| compound | symmetry | case | experiment | method | computed band-gap energy [eV] |
|---|---|---|---|---|---|
| 211 MAX phase Nb2AlC | - | uniaxial [11-20] strain of +1.2% | unstrained Nb2AlC (P63/mmc): band gap = 0 eV (a metal, no gap) | AM05 | 0.00 |
| orthorhombic dicalcium stannate | Pbam | under biaxial strain of -1.5% in the (010) plane | unstrained Ca2SnO4 (Pbam): band gap = 5.05 eV | HSE06 hybrid DFT | 4.73 |
| monoclinic C6HI2N3O6 | C2 | 1.5 GPa | - | GW (G0W0 from r2SCAN) | 4.04 |
| SrPdF6 | R-3m | - | - | HSE06 hybrid DFT | 4.31 |